Simulation summary

β-Si3N4, (0001) face, 5.8-Å-thick slab by PET-OMAD-S (machine-learned potential) → surface formation energy 2.75 J/m^2; vs experiment: Si3N4 (phase not stated): mean surface energy 1.8 J/m² (clean powder surface)
Zn3S2Se (P3m1), (11-20) face, 5.8-Å-thick slab by DFT-PBEsol → surface formation energy 0.51 J/m^2
ordered PdGe0.5Si0.5 (Pmc21) by DFT-PBEsol → ΔHf -0.55 eV/atom
hcp Ni (P63/mmc), (0001) face, 16.1-Å-thick slab by DFT (r2SCAN) (remark: doubtful: the cells may be in different spin or electronic states, so their differences needn't come from the stated change) → net spin moment 0.75 Bohr magnetons per atom
ScGa (Pm-3m), (110) surface, 9.5 Å film by PET-MAD-S 1.6 (machine-learned potential) → surface formation energy 1.18 J/m^2
InGa2P3 (P63mc), (10-10) face, 10.2-Å-thick slab by PET-OMAD-S (machine-learned potential) → surface formation energy 0.64 J/m^2
RbBr (Immm), ε_biaxial = +3%, strain plane (110) by DFT-PBE → unit-cell edge length a 4.847 Å, lattice constant b 5.112 Å, c 7.229 Å
ordered Mg3Sb0.5As1.5 (Cm) by PET-MAD-S 1.6 (machine-learned potential) → ΔHf -0.68 eV/atom
MgZnSe2 (R3m), (11-20) surface, 8.3 Å film by DFT (LDA) (remark: doubtful: it includes the strain energy of another functional's geometry) → surface formation energy 0.50 J/m^2
ordered Mg0.4Cd0.4Hg0.2Te0.2Se0.8 (C2), (100) face, 14.5-Å-thick slab by DFT (r2SCAN) (remark: doubtful: the cells may differ in a second way, such as a distortion that only some of them made, so their differences needn't come from the stated change) → surface formation energy 0.69 J/m^2
orthorhombic PdSi, neutral Pd interstitial (Pd_{i}), supercell size: 32 atoms by DFT-PBE → DOS near EF (about ±0.4 eV) 0.271 states/eV per atom
ordered Cd0.5Zn0.5S0.75Se0.25 (P3m1) by DFT-PBEsol → unit-cell edge length a 3.976 Å, c 13.26 Å
ordered In0.6Al0.4As (Imm2) by DFT-PBEsol → cell volume per atom 25.9 Å^3/atom
α-MoSi2 (I4/mmm), (110) face, 13.5-Å-thick slab by DFT-PBE (remark: doubtful: it includes the strain energy of another functional's geometry) → surface formation energy 2.16 J/m^2
PbSe (Cmcm), sheet, number of layers: 4 by rev-vdW-DF2 → valence band maximum below the vacuum level 4.63 eV
ScCd3 (P63/mmc), (0001) face, 4.9-Å-thick slab by DFT-PBE → average nearest-neighbor distance 2.991 Å, film thickness t from the outermost nuclear positions 2.959 Å, minimum interatomic distance 2.991 Å
MoN (P63/mmc), neutral interstitial H atom (H_{i}), supercell size: 32 atoms by vdW-DF-cx → DOS near EF (about ±0.4 eV) 0.420 states/eV per atom
Ti2Cu (I4/mmm), (100) face, 7.2-Å-thick slab by DFT-PBEsol → DOS near EF (about ±0.2 eV) 1.154 states/eV per atom
BN (Fmm2), sheet, number of layers: 5 by DFT (LDA) → valence band maximum below the vacuum level 6.16 eV
greenockite (CdS), (11-20) face, 4.1-Å-thick slab by LAK → electron affinity χ 3.69 eV; vs experiment: CdS (wurtzite, P63mc): electron affinity 4.73 eV
Al7Ga2P3As6 (Cm) by DFT-PBE → ΔHf -0.48 eV/atom
ordered Mg0.25Cd0.25Zn0.5O (Pm) by DFT (LDA) → unit-cell edge length a 5.291 Å, lattice constant b 3.273 Å, c 11.49 Å, theoretical density 5.534 g cm⁻³, average nearest-neighbor distance 1.970 Å, interaxial angle β in the conventional cell 90.49 deg
orthorhombic GeS by HSE06@PBE → calculated band-gap energy 1.70 eV; vs experiment: band gap 1.65 eV
Zr2W3Ti3Si8 (Pmm2) by DFT-PBE → cell volume per atom 15.8 Å^3/atom
BaCoFeAs2 (I-4m2), (100) surface, 5.8 Å film by BLYP (remark: doubtful: it includes the strain energy of another functional's geometry) → surface formation energy 1.00 J/m^2
CuCrSe2 (R3m) by DFT (LDA) → cell volume per atom 17.7 Å^3/atom; vs experiment: volume 18.89 Å³/atom (diffraction)
ordered In0.5Ga0.25Al0.25As (Cm), (010) face, 8.3-Å-thick slab by DFT-PBEsol → electron affinity χ 4.02 eV
ordered Ta0.5Nb0.5Se4 (P422) by DFT-PBE → DOS near EF (about ±0.2 eV) 0.241 states/eV per atom
LiPN2 (I-42d), (110) surface, 8.1 Å film by HSE06@PBE → calculated Eg (direct) 4.388 eV
Al2AsSb (R3m) by DFT-PBEsol → unit-cell edge length a 4.190 Å, c 20.57 Å
BiGaTe3 (C2/m) by DFT (r2SCAN) (remark: doubtful: the result may have an error that comes from the set-up or the analysis) → average distance d_avg from Ga to the 6 nearest atoms 3.035 Å
defect stannite ZnGa2S4, (101) face, 13.9-Å-thick slab by DFT (r2SCAN) → valence band maximum below the vacuum level 6.56 eV